Within HSE06 hybrid DFT, orthorhombic titanium tin oxide TiSnO4 (space group Cmmm, #65) is found to have a calculated direct gap Eg^dir of 3.47 eV, a calculated Eg^SOC of 3.47 eV, a density of 5.72 g cm⁻³ and a formation energy with respect to competing phases of 34 meV per atom.
Within vdW-DF-cx, orthorhombic rubidium telluride Rb2Te2 (space group Pbam, #55) is found to have a calculated direct gap Eg^dir of 0.97 eV.
cubic cadmium rhodium oxide CdRh2O4 (space group Fd-3m, #227) was studied in HSE06 hybrid DFT, where its calculated direct gap Eg^dir equals 2.75 eV.
hexagonal indium gallium sulfide InGaS3 (space group P6_1, #169) was studied in r²SCANh, where its calculated direct gap Eg^dir equals 3.27 eV, its calculated Eg^SOC equals 3.25 eV, its density equals 3.91 g cm⁻³ and its formation energy with respect to competing phases equals -9 meV per atom. Experiment gives it a band gap of 2.73 eV (imaging spectroscopic ellipsometry).
LN-type zinc tin trioxide was studied in HSE06 hybrid DFT, where its calculated direct gap Eg^dir equals 3.20 eV, its calculated Eg^SOC equals 3.19 eV, its density equals 6.87 g cm⁻³ and its formation energy with respect to competing phases equals 42 meV per atom. In experiments on it, the band gap is 3.4 eV.
Within HSE06 hybrid DFT, brownmillerite In2O5Sr2 is found to have a calculated direct gap Eg^dir of 2.31 eV.
Within r2SCAN meta-GGA, stannite Cu2CdSnS4 (space group I-42m) is found to have a calculated direct gap Eg^dir of 0.29 eV. Experimentally, it has a band gap of 1.4 eV (tetragonal).
monoclinic BiLiO6Si2 (space group C2/c, #15) was studied in HSE06 hybrid DFT, where its calculated direct gap Eg^dir equals 5.10 eV and its calculated Eg^SOC equals 4.64 eV.
monoclinic calcium monoaluminate (space group P2_1/m, #11) was studied in HSE06 hybrid DFT, where its calculated direct gap Eg^dir equals 6.91 eV.
Ba2ZnN2 (space group I4/mmm) was studied in B3LYP, where its calculated direct gap Eg^dir equals 1.97 eV, its calculated Eg^SOC equals 1.81 eV, its density equals 5.21 g cm⁻³ and its formation energy with respect to competing phases equals -87 meV per atom.
Within r²SCAN+rVV10, Sr2ZrSe4 (space group Pbam) is found to have a calculated direct gap Eg^dir of 1.18 eV.
Within HSE06 hybrid DFT, GdV2O4 (space group Pnma) is found to have a calculated direct gap Eg^dir of 1.66 eV, a density of 6.96 g cm⁻³ and a formation energy with respect to competing phases of 56 meV per atom.